L10 iron palladium / GGA-PBEsol / volume: 13.2 Å³/atom
VZrC2 (P4/mmm), keeping the HfZrC2 lattice / MACE-MPA-0 (machine-learned potential) / bulk modulus: 112 GPa
TiAl3N4 (P-43m), pressurized to 4 GPa / PET-MAD-S 1.6 (machine-learned potential) / volume: 10.7 Å³/atom
Na3BiSe4 (I-43m) / LDA / lowest optical phonon at the zone centre (negative if imaginary): 30.80 cm⁻¹
hafnium nitride bromide, two-dimensional structure / revTPSS / ionization energy: 6.12 eV
trigonal GST225, +2% [11-20] uniaxial strain / HSE06@PBE / computed smallest direct gap: 0.446 eV; vs experimental value: unstrained Ge2Sb2Te5 (hexagonal, P-3m1): optical gap = 0.5 eV
α-quartz silicon(IV) oxide, ε_biax = +1% in the (0001) plane / PET-OMat-S (machine-learned potential) / energy relative to the unstrained cell: 0.725 meV/atom / mean in-plane stress, positive in tension: 0.874 GPa
TiVO4 (R-3m) / GGA-PBEsol / density of states within about 0.2 eV of the Fermi level: 0.525 states/eV per atom / spin polarisation near the Fermi level: 100 % / largest spin moment on one atom: 1.035 μB
ScGe2SbTe5 (P3m1) / HSE03 / computed band gap: 0.56 eV
PbSbS2Br (C2/m), -1% [100] uniaxial strain / r2SCAN+rVV10 / volume: 28.1 Å³/atom
MoReS3Se (P3m1), +1.5% biaxial strain in (0001), no Poisson relaxation / r2SCAN+SOC / computed band gap: 0.00 eV
W2S3Se (P-6m2) / GFN1-xTB (tight binding) / energy relative to the P3m1 order: -6.550 meV/atom
marcasite FeS2 (Pnnm), +2% biaxial strain in the (001) plane / LDA / longest distance from Fe to its first shell of neighbours: 2.220 Å / strain normal to the (001) plane: -1.056 %
NbWS2Se2 (P-6m2), +2% biaxial strain in the (0001) plane, other dimensions held / GFN1-xTB (tight binding) / density of states within about 0.2 eV of the Fermi level: 0.845 states/eV per atom / energy relative to the unstrained cell: 7.629 meV/atom / mean in-plane stress, positive in tension: 3.303 GPa
Ba4Bi3 (I-43d), ε_biax = +1.5% in the (111) plane / TPSS / computed band gap: 0.00 eV
InGa2Sb3 (Cm), Cm order with 44% unlike pairs / SevenNet-0 (machine-learned potential) / volume: 32.2 Å³/atom
SnSiO4 (Cmmm), ε_biax = -1.5% in the (001) plane / SevenNet-0+D3(BJ) (machine-learned potential) / volume: 9.9 Å³/atom
AlBN2 (Cm) / rVV10 / energy of formation: -0.84 eV/atom
molybdenum / LDA / volume: 15.0 Å³/atom; vs experimental value: volume = 15.58 Å³/atom (diffraction)
trimagnesium diphosphide (P-3m1) / r2SCAN+D3(BJ) / volume: 18.9 Å³/atom; vs experimental value: Mg3P2 (Pn-3m): volume = 20.75 Å³/atom (diffraction)
Sn4SSe2Te (Pmm2), ε_biax = -2% in the (001) plane / LDA / volume: 26.2 Å³/atom
RuFe5Pt2 (Cmmm) / MACE-MPA-0 (machine-learned potential) / volume: 13.3 Å³/atom
MgTi11Si8 (P4/m), +1.6% biaxial strain in (001), no Poisson relaxation / PET-MAD-S 1.6 (machine-learned potential) / energy relative to the unstrained cell: 7.564 meV/atom / mean in-plane stress, positive in tension: 4.795 GPa
MgZn2O3 (Cmc2_1), 56% unlike-species pairs, Cmc21 ordering / PBE0@PBE / computed band gap: 3.98 eV; vs experimental value: MgZn2O3 (alloy, P63mc): band gap = 3.99 eV (film, optical transmission)